DFT results

[r²SCAN] LiSrAlF6 in P6322: net magnetization = 0.0 Bohr magnetons per atom
[optB86b-vdW] SnGe2As3 in C2/m: volume per atom = 25 Å^3/atom
[r2SCAN+rVV10] Bi2Ca2Ba2O in I4/mmm: incompressibility = 42 GPa
[r²SCAN] InGaTe2 in P-6m2: volume per atom = 35 Å^3/atom
[r2SCAN+rVV10] CuLiRb2Cl6 in Pnnm: calculated smallest direct gap = 0.89 eV
[HSE06] Pb2ZnF6 in I4/mmm: calculated smallest direct gap = 6.09 eV, density = 7.76 g/cm3, E_compound − E_competing phases = 40 meV atom⁻¹
[PBE] MnZrSiH in P4/nmm, no spin: volume per atom = 12 Å^3/atom
[r2SCAN+rVV10] SnMnCs2Te4 in Fddd: volume per atom = 41 Å^3/atom; vs experimental value: volume 41.67 Å³/atom (diffraction)
[r²SCAN] BiBaLi in P4/nmm: density = 5.96 g/cm3, E_compound − E_competing phases = -64 meV atom⁻¹, crystal binding energy relative to isolated atoms = 3.00 eV/atom
[r²SCAN] TiSiTe3 in P-1: volume per atom = 30 Å^3/atom
[r²SCAN] PbVO4B in Pnma: density = 6.25 g/cm3, E_compound − E_competing phases = 5 meV atom⁻¹, crystal binding energy relative to isolated atoms = 5.86 eV/atom
[PBE] Ca2B3H13 in Pm: density = 1.20 g/cm3, E_compound − E_competing phases = 31 meV atom⁻¹, crystal binding energy relative to isolated atoms = 3.23 eV/atom